Calculated properties

- PbZn3Se2Te2 (Pmm2), in the CdZn3Se2Te2 lattice: r²SCANh theoretical band-gap energy 1.47 eV
- FeRh4AuGa2 (P4/mmm), ε_biax = +3% in the (001) plane: HSE06 DOS within ~0.2 eV of EF 0.273 states/eV per atom, degree of spin polarisation around EF -37.36 %, largest single-site spin moment (m_max) 3.683 μ_B
- YbBiO2 (R-3m): MACE-MPA-0 (machine-learned potential) lowest ω_opt(Γ) (< 0 if imaginary) -30.17 cm^-1
- La2NOCl (P3m1): SG4 isotropic shear modulus μ (Hill approximation) 32.74 GPa, isotropic Young's modulus in the Voigt–Reuss–Hill (VRH) scheme 85.10 GPa, elastic stiffness constant C11 137.5 GPa, elastic stiffness constant C12 79.49 GPa, elastic stiffness constant C13 39.06 GPa
- HfCo5 (F-43m): optB86b-vdW ΔHf -0.17 eV/atom
- MgAl2GeO6 (P-3m1), -2.4% (0001) biaxial strain, out-of-plane dimension fixed: TASK theoretical lowest direct bandgap 1.986 eV
- In4Al3P5As2 (R3m), at 2 GPa: N12 (remark: doubtful: the result may owe much to the strain of another method's geometry) theoretical lowest direct bandgap 1.124 eV
- Ba2Ca2LiZn (Amm2): HSE06 theoretical band-gap energy 0.00 eV
- Ti3AuIn2 (P4/mmm), ε_biax = +3% in the (001) plane: r2SCAN length of lattice vector a 3.069 Å, c 11.92 Å, mass density 8.431 g cm⁻³, mean NN distance 2.917 Å, shortest In–X distance (X in the first shell) 2.997 Å, longest center-to-vertex distance in the In coordination polyhedron 3.069 Å
- Mo4ReS6Te4 (R3m), under 1 GPa pressure: r²SCAN+D3(BJ) volume 20.1 Å3/atom
- CuSiO3 (Pmma): PBEsol+DMFT (remark: not the ground state) theoretical band-gap energy 3.70 eV; vs experiment: CuSiO3 (dehydrated dioptase, R-3): band gap = 3.52 eV (powder, 300 K, UV-VIS reflectance)
- GeS2 (germanium disulfide) (I-42d), ε_biax = -1% in the (100) plane: MACE-MPA-0 (machine-learned potential) volume 25.0 Å3/atom; vs experiment: unstrained GeS2 (I-42d): volume = 22.88 Å³/atom (diffraction)
- SnGeCSi5 (P222): PBEsol DOS within ~0.2 eV of EF 0.174 states/eV per atom
- AuSb3O6 (P2/m), under 10 GPa pressure: r2SCAN electron effective mass 1.09 m_e
- NiPtGe2 (P2_1/m), in the CoNiGe2 lattice: HSE06 DOS within ~0.2 eV of EF 0.174 states/eV per atom
- C2N4O4S3 (C2/c): HSE06+D3 electron effective mass 3.03 m_e
- Mg3S2Se (P-4m2): PBEsol0 theoretical band-gap energy 4.47 eV
- Fe5Si2Ge (I4/mmm): rMS-RPBEl DOS within ~0.2 eV of EF 0.384 states/eV per atom, degree of spin polarisation around EF 96.63 %, largest single-site spin moment (m_max) 2.675 μ_B
- Al8P5As3 (Amm2), on the lattice of Al8P5Sb3: r2SCAN (remark: doubtful) electron effective mass 0.34 m_e
- MgGe2O5 (P-1): PBEsol electron effective mass 0.31 m_e
- Nb2MoO8 (Cmm2): HSE06 ΔHf -2.48 eV/atom
- Na2UO4 (Pbam), +4.5% shear strain between [100] and [010]: HSE06 theoretical band-gap energy 3.85 eV
- Fe3Pb (P63/mmc): SevenNet-0 (machine-learned potential) (remark: without LO-TO splitting) ω_max(Γ) 193 cm^-1
- Ni3Fe (P6_3/mmc): r²SCAN-L DOS within ~0.2 eV of EF 0.781 states/eV per atom, degree of spin polarisation around EF -63.10 %, largest single-site spin moment (m_max) 2.939 μ_B, ΔE (vs. Pm-3m phase) 14.58 meV atom⁻¹; vs experiment: Ni3Fe (Pm-3m): ordered moment = 2.75 μB (for Fe, neutron diffraction)
- Cd2Be3Se5 (I-4m2): HSE06 ΔHf -0.79 eV/atom
- MnPd2Sb (Fm-3m), in the MnNi2Sb lattice: WC net magnetic moment μ 0.97 μB/atom; vs experiment: unstrained MnPd2Sb (L2_1 Heusler, Fm-3m): saturation moment per atom = 1.1 μB
- Ru3Ga2B2 (Cmmm), in the Ru3Al2B2 lattice: HSE06 DOS within ~0.2 eV of EF 0.250 states/eV per atom
- C3H20N4O10 (Fmm2), under 3 GPa pressure: rVV10 (remark: doubtful) hole conductivity effective mass (directional harmonic mean) 5.291 m_e
- TaSe5 (Cmcm): LDA theoretical band-gap energy 0.00 eV
- C4H8CuN2O4 (P2_1/c), under 4 GPa pressure: MN15 theoretical band-gap energy 5.42 eV
- ZrNb2MoSi4 (R-3m): PBEsol DOS within ~0.2 eV of EF 0.751 states/eV per atom
- Li2SnGeSe4 (Cm): PBEsol mass density 4.635 g cm⁻³, mean NN distance 2.468 Å, length of lattice vector a 8.022 Å, b 9.627 Å, c 6.189 Å, β (conventional cell) 128.6 degrees